Computed values

Zr₄C₂TeSe in P6̄m2 was studied in r2SCAN+rVV10, where its atomic volume equals 17.3 A^3/atom. Zr5CrN6 in C2/m was studied in GGA-PBEsol (remark: not the ground state), where its atomic volume equals 11.3 A^3/atom. CoIn₈ in P6̄2m ((0001) in-plane biaxial strain of +0.75%) was studied in r²SCAN, where its atomic volume equals 23.5 A^3/atom. InGa₄Sb₅ in Imm2 was studied in GGA-PBEsol, where its atomic volume equals 29.6 A^3/atom. Within SevenNet-l3i5 (machine-learned potential), Ti₆NO in R3̄ is found to have an atomic volume of 14.1 A^3/atom. CdAlInS₂Te₂ in C2 was studied in PET-OMat-S (machine-learned potential), where its atomic volume equals 30.4 A^3/atom. Within r²SCAN, Rb2KCu3Sb2 in R-3m is found to have an atomic volume of 30.6 A^3/atom. Within GGA-PBEsol, C in C2/m (uniaxial strain ∥ [100]: +0.5%) is found to have an atomic volume of 6.1 A^3/atom. In experiments on unstrained C (Fd-3m), the volume is 5.67 Å³/atom (323 K, diffraction). Co₃Ni in P6̄m2 ((0001) in-plane biaxial strain of +0.5%) was studied in PET-OMat-S (machine-learned potential), where its atomic volume equals 10.9 A^3/atom. Within r²SCAN, ScTiCu4In2 in P4/mmm (P4/mmm order with 100% unlike pairs) is found to have an atomic volume of 15.5 A^3/atom. ZrNb₂MoS₈ in P3m1 was studied in vdW-DF3-opt2, where its atomic volume equals 19.6 A^3/atom. GaAlSe₂ in I4/mcm ((001) in-plane biaxial strain of +1.5%) was studied in r²SCAN, where its atomic volume equals 24.4 A^3/atom. MgLaNO in Pca2₁ was studied in GGA-PBEsol, where its atomic volume equals 15.5 A^3/atom. Within DFT-LDA, MgYRh₂Ga₂ in P3̄m1 is found to have an atomic volume of 16.7 A^3/atom. Within MS1, VFeCoGa in F-43m (+0.8% uniaxial strain along [001]) is found to have an atomic volume of 11.6 A^3/atom. Within r²SCAN, Pd3Au2Ga2 in C2/m (-3% uniaxial strain along [001]) (remark: doubtful: the cells may differ in a second way, such as a distortion that only some of them made, so their differences needn't come from the stated change) is found to have an atomic volume of 16.0 A^3/atom. In4AlPAs4 in Cm was studied in SevenNet-l3i5+D3(BJ) (machine-learned potential), where its atomic volume equals 26.7 A^3/atom. Within DFT-LDA, CsAu2Br3 in Cmcm is found to have an atomic volume of 29.7 A^3/atom. InZrN2 in P4/mmm was studied in r²SCAN, where its atomic volume equals 12.7 A^3/atom. KAlSe₂ in C2/c was studied in PET-OMat-S (machine-learned potential), where its atomic volume equals 31.4 A^3/atom. Within r²SCAN, Sn₂CrTe₂F₂ in P4̄m2 ((001) in-plane biaxial strain of +4.5%) (remark: not the ground state) is found to have an atomic volume of 24.1 A^3/atom. As in P42/mnm was studied in SCAN+rVV10, where its atomic volume equals 19.8 A^3/atom. In the lab, As (R-3m) shows a volume of 21.53 Å³/atom (diffraction). Within r²SCAN, Zr3TiSe8 in Cmmm (+3% uniaxial strain along [010]) is found to have an atomic volume of 26.3 A^3/atom. Within MACE-MPA-0 (machine-learned potential), Ba₃Sr₃Ir₃Al₂Ga in Cm (uniaxial strain ∥ [010]: -1.6%) is found to have an atomic volume of 35.1 A^3/atom. Within PET-OMat-S (machine-learned potential), Rb3MnO4 in I-42m is found to have an atomic volume of 21.8 A^3/atom. Within HSE, AgCuAl₂S₄ in I4̄2m (at a pressure of 5 GPa) is found to have an atomic volume of 18.8 A^3/atom. Ti₂MnRh₂AuGa₂ in P4̄m2 was studied in PET-OMat-S (machine-learned potential), where its atomic volume equals 14.5 A^3/atom. TaTi₅Fe₄Cu₂ in I4/mmm was studied in MACE-MPA-0 (machine-learned potential), where its atomic volume equals 13.7 A^3/atom. Ag₅Pd₃ in Amm2 was studied in GGA-PBEsol, where its atomic volume equals 15.8 A^3/atom. Within r²SCAN, VW₄Ge₃ in I4/mcm ((001) in-plane biaxial strain of -1.5%) is found to have an atomic volume of 14.5 A^3/atom. Within rev-vdW-DF2, MgAu2F12 in P-4m2 (at 1 GPa) is found to have an atomic volume of 14.9 A^3/atom. Within r²SCAN, In3Al2As5 in R-3m is found to have an atomic volume of 21.1 A^3/atom.